crystal & space group & system & functional & remark & result & experimental value \\
\hline
monoclinic HfTi$_2$NbN$_4$ & P2/m & - & r²SCAN & - & D(E) averaged from about 0.2 eV below to about 0.2 eV above E$_F$ 0.405 states/eV per atom & - \\
rutile-type ZrO2 & P42/mnm & +2.4% biaxial strain in the (001) plane & PBEsol & - & lowest zone-centre optic mode frequency (negative when imaginary) 121.4 cm⁻¹ & - \\
rutile (TiO$_2$) & - & -0.75% biaxial strain in the (001) plane & PBE & - & theoretical VBM–CBM gap 1.89 eV & unstrained TiO2 (rutile, P42/mnm): band gap 3.03 eV \\
ScCu3S3 & R-3 & - & LDA & doubtful: it includes the strain energy of another functional's geometry & E$_f$ -0.97 eV atom⁻¹ & - \\
HfZr3O8 & P-4m2 & - & PBE & - & average electron effective mass 0.90 m0 & - \\
Sr2MnCoO6 & P4/mmm & -2.4% biaxial strain in the (100) plane, other dimensions held & LDA & - & average distance from each atom to its closest neighbor 1.976 angstrom; shortest center-to-vertex distance in the Mn coordination polyhedron 1.813 angstrom; longest Mn bond length in the first coordination shell 1.857 angstrom & - \\
K2Te3 & Pnma & +2.25% biaxial strain in the (001) plane & PBE & - & volume per atom 40.4 Å3/atom & unstrained K2Te3 (Pnma): volume 37.70 Å³/atom (diffraction) \\
trigonal Ga$_4$Al$_2$P$_3$As$_3$ & P3m1 & -1% uniaxial strain along [11-20] & r²SCAN & - & hole effective mass m$_h$* harmonically averaged over directions 0.264 m0; energy difference ΔE with respect to the unstrained lattice 0.960 meV/atom; applied uniaxial stress (σ > 0 for tension) -1.377 GPa & - \\
Ba2ScTaO6 & Pmm2 & - & MACE-MPA-0 (machine-learned potential) & - & volume per atom 14.5 Å3/atom & - \\
cubic Ba$_2$AlNbO$_6$ & Fm$\bar{3}$m & - & PBE & - & theoretical VBM–CBM gap 2.97 eV & - \\
orthorhombic ordered Hf$_{0.5}$Zr$_{0.25}$Ti$_{0.25}$O$_2$ & Pmm2 & - & PET-OMAD-S+D3(BJ) (machine-learned potential) & - & volume per atom 10.5 Å3/atom & - \\
orthorhombic PbGeSSe & Pmc2$_1$ & -1.5% biaxial strain in the (010) plane, other dimensions held & LDA & - & theoretical VBM–CBM gap 0.69 eV & - \\